First-principles data

SrEuCu2As2 (P-3m1)
functional: PBEsol
density of states within about 0.2 eV of the Fermi level: 0.947 states/eV per atom
spin polarisation near the Fermi level: 92.25 %
shear modulus (Hill average): 46.88 GPa
Young's modulus (Hill average): 115.0 GPa
elastic constant C11: 160.5 GPa
elastic constant C12: 42.70 GPa

hafnium oxide (HfO$_2$) (P4$_2$/nmc), uniaxial strain ∥ [110]: +2%, transverse dimensions constant
functional: r2SCAN
lowest optical phonon at the zone centre (negative if imaginary): -29.26 cm⁻¹
mean electronic relative permittivity: 4.730
long-wavelength refractive index (mean over directions): 2.175
measured: unstrained HfO2 (phase not stated): electronic permittivity 4 (refractive index squared), refractive index 1.95 (infrared)

zinc-blende cadmium telluride (F$\bar{4}$3m), uniaxial strain ∥ [111]: +0.5%
functional: rMS-RPBEl
calculated band gap: 0.83 eV
measured: unstrained CdTe (F-43m): band gap 1.51 eV (single crystal, 300 K, optical absorption)

Sc$_3$Co$_6$CdIn$_2$ (C2/m)
functional: r²SCAN+rVV10
density of states within about 0.4 eV of the Fermi level: 0.645 states/eV per atom
energy of mixing from ScCo2In and ScCo2Cd in the P4/mmm structure: 16.20 meV/atom

CaAlSnH (P3m1)
functional: HSE06
lowest optical phonon at the zone centre (negative if imaginary): 119.7 cm⁻¹

2H-zinc selenide, (11$\bar{2}$0) in-plane biaxial strain of +1%
functional: GW (G0W0 from HSE06)
calculated smallest direct gap: 2.837 eV
measured: unstrained ZnSe (wurtzite, P63mc): band gap 2.83 eV

Mg$_2$AgGaTe$_4$ (I$\bar{4}$2m), uniaxial strain ∥ [001]: +4.5%, transverse dimensions constant
functional: PET-OMAD-S (machine-learned potential)
lowest optical phonon at the zone centre (negative if imaginary): 45.67 cm⁻¹

Pd$_5$Sn (C2)
functional: PBEsol
remark: doubtful: it relaxed to a cell whose proportions differ from the given one's by over 8%
formation energy: -0.36 eV per atom

Pb$_3$CdS$_4$ (Pmmm)
functional: HSE06
volume: 25.0 Å³ per atom

chalcopyrite lithium indium diselenide
functional: PBEsol
calculated band gap: 1.59 eV
measured: LiInSe2 (orthorhombic, Pna21): band gap 2.86 eV (direct)

NbIr3 (Pm-3m), +1% uniaxial strain along [111]
functional: HSE06
calculated band gap: 0.00 eV

K$_2$BaTa$_2$O$_7$ (I4/mmm)
functional: HSE06
calculated band gap: 3.60 eV

AgAuZnGeSe$_4$ (I$\bar{4}$)
functional: N12-SX
mean electron effective mass: 0.07 electron masses

KCdPO$_4$ (I$\bar{4}$)
functional: evGW0@r²SCAN
calculated band gap: 6.38 eV

TlGa$_4$AlP$_6$ (P3m1)
functional: HISS
bulk modulus: 90 GPa

TiB (Cmcm)
functional: PBEsol
electron-phonon coupling constant λ: 0.271
electrons' mean free path at 300 K: 7.411 nm

RhPdCuAl (F$\bar{4}$3m), (111) in-plane biaxial strain of +2%
functional: r²SCAN+D3(BJ)
density of states within about 0.2 eV of the Fermi level: 0.255 states/eV per atom
mean Fermi velocity: 6.771 10⁵ m/s
energy relative to the unstrained cell: 12.36 meV/atom
mean in-plane stress, positive in tension: 7.363 GPa

InGa$_3$P$_4$ (Pm)
functional: HSE06
lowest optical phonon at the zone centre (negative if imaginary): 64.00 cm⁻¹

ScInY$_2$N$_4$ (C2/m)
functional: PBEsol on HSE06 bands + SOC
electron mobility at 300 K (mean over directions): 277.9 cm²/(V s)
hole mobility at 300 K (mean over directions): 76.70 cm²/(V s)

Pd$_{10}$ZnCd (C2/m)
functional: r2SCAN
formation energy: -0.22 eV per atom

cubic HgRa₂SeO₆ (#225)
functional: HSE06
remark: without LO-TO splitting
highest zone-center phonon frequency: 674 cm⁻¹

WC-type zirconium monotelluride, uniaxial strain ∥ [11$\bar{2}$0]: +1.5%
functional: HSE06
remark: without LO-TO splitting
highest zone-center phonon frequency: 212 cm⁻¹

cesium iodate (CsIO$_3$) (R3m)
functional: r2SCAN
calculated band gap: 3.51 eV
measured: band gap 4.2 eV (powder)

Rb$_2$PbSb$_2$ (Ibam)
functional: PET-OMat-S (machine-learned potential)
bulk modulus: 12 GPa

HgSnAs$_2$ (I$\bar{4}$2d)
functional: PBEsol
density: 6.925 g/cm³
mean distance to the nearest neighbour: 2.634 Å
lattice constant a: 6.110 Å
lattice constant c: 12.05 Å
mean distance from the Hg site to its 4 nearest neighbours: 2.634 Å

aluminum tantalate (AlTaO$_4$) (I4$_1$md)
functional: r2SCAN
lowest optical phonon at the zone centre (negative if imaginary): 107.2 cm⁻¹
lattice thermal conductivity along the c axis at 300 K: 10.62 W/(m K)
measured: AlTaO4 (C2/m): thermal conductivity 3.9 W/(m K) (polycrystal, 94.5% dense, 298 K, laser flash with DSC heat capacity)

AlPSiS (P3m1)
functional: GAM
remark: doubtful: it includes the strain energy of another functional's geometry
formation energy: -0.18 eV per atom

trigonal TiZrHfS₆ (#156)
functional: rVV10
lowest optical phonon at the zone centre (negative if imaginary): -54.76 cm⁻¹

SrMg$_2$Sn$_2$ (I4/mmm), uniaxial strain ∥ [110]: +2.4%
functional: PBEsol
volume: 27.8 Å³ per atom

β-tungsten diphosphide, (100) in-plane biaxial strain of +2%
functional: HSE06
volume: 14.9 Å³ per atom
measured: unstrained WP2 (Cmc21): volume 14.64 Å³/atom (diffraction)

TiGaSi (Cmcm), (001) in-plane biaxial strain of -2.4%
functional: HISS
calculated band gap: 0.00 eV

As$_2$SO$_6$ (C2/c)
functional: PBEsol
elastic Debye temperature: 195.9 K